DFT results

Within LDA, a (11-20) film of InGaAlAs3 (about 8 Å thick (on the ordered crystal's own axes), with Sb for the outermost As) is found to have a computed VBM–CBM gap of 0.91 eV. When bulk ZnS (β, F-43m) is measured, the band gap is 3.6 eV (0 K). zinc-blende ZnS(110) [No. 216] (5.7 Å thick film) was studied in r2SCAN+rVV10, where its computed VBM–CBM gap equals 2.83 eV. Al₅InN₆(010) [No. 12] (8.9 Å thick film) was studied in GGA-PBEsol, where its computed VBM–CBM gap equals 0.27 eV. VPtNi(010) [No. 44] (3.7 Å thick film) was studied in RPBE, where its computed VBM–CBM gap equals 0.00 eV. Experiment gives bulk MgTe (phase not stated) a band gap of 3.49 eV. Within PBE0@PBE, magnesium telluride(101̄0) [No. 186] (8.0 Å thick film) is found to have a computed VBM–CBM gap of 3.44 eV. When bulk CdO (phase not stated) is measured, the band gap is 0.84 eV (low-temperature data where available). Within HSE06+D3(BJ), the (110) surface of CdO [F-43m] (9.0 Å film) is found to have a computed VBM–CBM gap of 1.60 eV. Within GGA-PBEsol, Cd₆Se₂STe₃ [No. 157] (remark: doubtful: the gap is so narrow that the bands may be crossed or inverted) is found to have a computed VBM–CBM gap of 0.11 eV. The (10-10) surface of Be2Mn [P63/mmc] (10.7 Å film) was studied in GGA-PBE (remark: doubtful), where its computed VBM–CBM gap equals 0.00 eV. When YNi2B2C (I4/mmm) is measured, the band gap is 0 eV (a metal, no gap). yttrium nickel borocarbide [No. 139] was studied in GGA-PBEsol, where its computed VBM–CBM gap equals 0.00 eV. Experimentally, bulk ZrO2 (P21/c) has a band gap of 5.5 eV. monoclinic zirconium dioxide(001) [No. 14] (10.6 Å thick film) was studied in PBE0@PBE, where its computed VBM–CBM gap equals 6.58 eV. When CdTe (P63mc) is measured, the band gap is 1.47 eV (film, UV-Vis absorption). The (11-20) surface of wurtzite CdTe [P63mc] (14.0 Å film) was studied in HSE06@PBE, where its computed VBM–CBM gap equals 1.91 eV. A 2D form of CdI2-type iron(II) bromide (3 layers thick) was studied in LDA, where its computed VBM–CBM gap equals 0.00 eV. The (001) surface of FeB-type HfSi [Pnma] (13.0 Å film) was studied in WC, where its computed VBM–CBM gap equals 0.00 eV. Experiment gives bulk La2O3 (P-3m1) a band gap of 6.0 eV (indirect, approximate). hexagonal lanthana(0001) [No. 164] (6.0 Å thick film) was studied in HSE06@PBE, where its computed VBM–CBM gap equals 5.41 eV. CsRbLiInCl6 [R3m] was studied in HSE06@PBE, where its computed VBM–CBM gap equals 4.74 eV. Within PBE+D3(BJ), a 2D form of PdTa₂S₄Se₂ [No. 8] (1-layer slab) is found to have a computed VBM–CBM gap of 0.00 eV. Within PBE0@PBE, ordered CdSe₀.₅Te₀.₅(112̄0) [No. 156] (8.9 Å thick film) is found to have a computed VBM–CBM gap of 2.87 eV. ScInN2 [Pmmn] was studied in GW (G0W0 from PBE), where its computed VBM–CBM gap equals 2.62 eV. As measured, Mg0.25Zn0.75O (alloy, P63mc) has a band gap of 3.83 eV (film, optical absorption). ordered Mg₀.₂₅Zn₀.₇₅O(010) [No. 38] (11.9 Å thick film) was studied in GGA-PBE (remark: doubtful: the gap is so narrow that the bands may be crossed or inverted), where its computed VBM–CBM gap equals 0.09 eV. A 2D form of PbSnO₂ [No. 11] (2 layers thick) was studied in rev-vdW-DF2, where its computed VBM–CBM gap equals 1.38 eV. The (001) surface of HfZr3O8 [Immm] (3.5 Å film) was studied in AM05, where its computed VBM–CBM gap equals 0.00 eV. A 2D form of GeSb₂Se₄ [No. 160] (1-layer slab) was studied in r²SCAN, where its computed VBM–CBM gap equals 0.29 eV. Within GLLB-SC, CdMgSTe(112̄0) [No. 156] (8.6 Å thick film) is found to have a computed VBM–CBM gap of 3.46 eV. A 2D form of GeSSe [No. 156] (3 layers thick) was studied in PBEsol+D3(BJ), where its computed VBM–CBM gap equals 0.00 eV. Measurements on In0.5Al0.5N (alloy, wurtzite, P63mc) find an optical gap of 2.56 eV (film, sputtered on sapphire, degenerate n-type 10^20-10^21 cm-3, Burstein-Moss shifted). Within PBE0, ordered In₀.₅Al₀.₅N [No. 156] is found to have a computed VBM–CBM gap of 1.94 eV. Within vdW-DF, PdNiSi₂ [No. 31] is found to have a computed VBM–CBM gap of 0.00 eV. Within GGA-PBE, a thin (110)-oriented layer of CoTi (t ≈ 8 Å, outermost Ti atoms replaced with Ga) is found to have a computed VBM–CBM gap of 0.00 eV. Within PBE+D3(BJ), a 2D form of SnSiS₂Se₂ [No. 6] (1-layer slab) is found to have a computed VBM–CBM gap of 0.17 eV. TaNbO₅ [No. 11] was studied in GGA-PBEsol, where its computed VBM–CBM gap equals 2.08 eV. Within GGA-PBEsol, TaWMo(010) [No. 42] (6.8 Å thick film) is found to have a computed VBM–CBM gap of 0.00 eV. Experiment gives bulk PbS (Fm-3m) a band gap of 0.42 eV (300 K). Within GGA-PBE, the (001) face of galena (lead(II) sulfide) [No. 225] (14.8 Å thick film) is found to have a computed VBM–CBM gap of 0.74 eV. Within r²SCAN, the (100) surface of Al3Sb2P [I-4m2] (10.6 Å film) is found to have a computed VBM–CBM gap of 0.65 eV.